Simulation summary

CuBaSO6 (space group No. 149)
functional: GAM
net magnetic moment μ: 0.1 μB/atom

anti-ThCr2Si2-type BiGd2O2, (001) in-plane biaxial strain of -1%
functional: r²SCAN
net magnetic moment μ: 2.8 μB/atom

GdCN2F (space group No. 63), using the LaCN2F cell parameters
functional: M05-2X
net magnetic moment μ: 1.4 μB/atom

NiPt4Fe5 (space group No. 123), -0.75% axial strain in the [001] direction
functional: r²SCAN
net magnetic moment μ: 1.8 μB/atom

FeCo (space group No. 62)
functional: r²SCAN
net magnetic moment μ: 2.3 μB/atom
experiment: Fe0.5Co0.5 (Pm-3m): saturation moment per atom 2.42 μB (magnetization)

Cu3Cr (space group No. 221)
functional: r²SCAN
remark: not the ground state
net magnetic moment μ: 1.1 μB/atom

FeY2C2 (space group No. 12), spins antiparallel between neighbouring (100) planes
functional: r²SCAN
net magnetic moment μ: 0.0 μB/atom

CuCr2Te4 (space group Fd-3m), spins parallel
functional: DFT-LDA
net magnetic moment μ: 0.7 μB/atom
experiment: CuCr2Te4 (spinel, Fd-3m): saturation moment per atom 0.704 μB (4 K)